Within HSE, Co2NiPtAl4 in Pmm2 (remark: doubtful) is found to have an atomic volume of 12.5 Å³/atom.
Within r²SCAN, Cu2 S2 Se2 Si1 Zn1 in P1 is found to have an atomic volume of 19.5 Å³/atom.
CuGa2Te4 in I-42m (started as Fmm2) was studied in r2SCAN+SOC, where its atomic volume equals 29.5 Å³/atom.
C1 Hf1 N1 Ti1 in P4/mmm was studied in PET-OMAD-S (machine-learned potential), where its atomic volume equals 10.7 Å³/atom.
S1 Sb2 Se1 Te1 in C2/m ((100) plane strained biaxially by -1%) was studied in PBEsol+D3, where its atomic volume equals 26.4 Å³/atom.
tin antimonide (SnSb<sub>3</sub>) in R-3m was studied in r²SCAN, where its atomic volume equals 30.7 Å³/atom.
Within GGA-PBEsol, cesium copper gold arsenide (Cs<sub>4</sub>CuAuAs<sub>2</sub>) in C2/m is found to have an atomic volume of 34.1 Å³/atom.
Within MACE-MPA-0 (machine-learned potential), CoN in Fm-3m is found to have an atomic volume of 8.2 Å³/atom.
TaV2Rh3Ni6 in C2/m (+4.5% biaxial strain in the (100) plane) was studied in GGA-PBEsol, where its atomic volume equals 12.7 Å³/atom.
Within Stillinger-Weber (force field), ordered Cd<sub>0.5</sub>Hg<sub>0.5</sub>S in R3m ((10-10) plane strained biaxially by +0.75%) is found to have an atomic volume of 25.2 Å³/atom.
PtTi in R-3m was studied in r²SCAN, where its atomic volume equals 15.8 Å³/atom. In the lab, PtTi (Pm-3m) shows a volume of 16.26 Å³/atom (diffraction).
face-centered cubic Pt ([001] axis strained uniaxially by -3.6%) was studied in PET-MAD-S 1.6 (machine-learned potential), where its atomic volume equals 15.4 Å³/atom. In experiments on unstrained Pt (Fm-3m), the volume is 15.08 Å³/atom (diffraction).
Within GGA-PBEsol, ReAu<sub>3</sub>Cu intermetallic in C2/c ((100) plane strained biaxially by -1%) is found to have an atomic volume of 15.4 Å³/atom.
strontium gold antimonide (Sr<sub>4</sub>Au<sub>3</sub>Sb) in I4/mmm ((001) plane strained biaxially by +1%) was studied in GGA-PBEsol, where its atomic volume equals 28.2 Å³/atom.
Within PET-OMat-S (machine-learned potential), NiPtCuAl<sub>3</sub> intermetallic in Pmm2 (at 2.5 GPa) is found to have an atomic volume of 15.9 Å³/atom.
Sc2 Si1 Te5 Y3 in C2/m was studied in r²SCAN, where its atomic volume equals 29.7 Å³/atom.
Within PET-OMat-S (machine-learned potential), Ge1 Hf1 Si1 Zr1 in P2<sub>1</sub>/m is found to have an atomic volume of 18.1 Å³/atom.
Within HSE, Pt<sub>2</sub>PdMn<sub>3</sub> intermetallic in P3m1 (AFM, alternating (11-20) planes) is found to have an atomic volume of 15.6 Å³/atom.
Nb1 Se6 Te2 V3 in P3m1 was studied in rev-vdW-DF2, where its atomic volume equals 21.8 Å³/atom.
SnH2F2 in C2/c (at 4 GPa) was studied in rev-vdW-DF2, where its atomic volume equals 10.3 Å³/atom.
Within GGA-PBEsol, lithium magnesium platinum antimonide (LiMgPtSb) in F-43m is found to have an atomic volume of 16.8 Å³/atom.
C<sub>6</sub>H<sub>9</sub>NO<sub>4</sub>S in P2<sub>1</sub>/c was studied in HSE06+D3, where its atomic volume equals 9.5 Å³/atom. In the lab, it shows a volume of 9.61 Å³/atom (163 K, diffraction).
BaMgAg<sub>2</sub>Al intermetallic in F222 (atomic ordering with F222 symmetry) was studied in GGA-PBEsol, where its atomic volume equals 24.2 Å³/atom.
F2 I1 La1 in R-3m was studied in r2SCAN+D3(BJ), where its atomic volume equals 22.1 Å³/atom.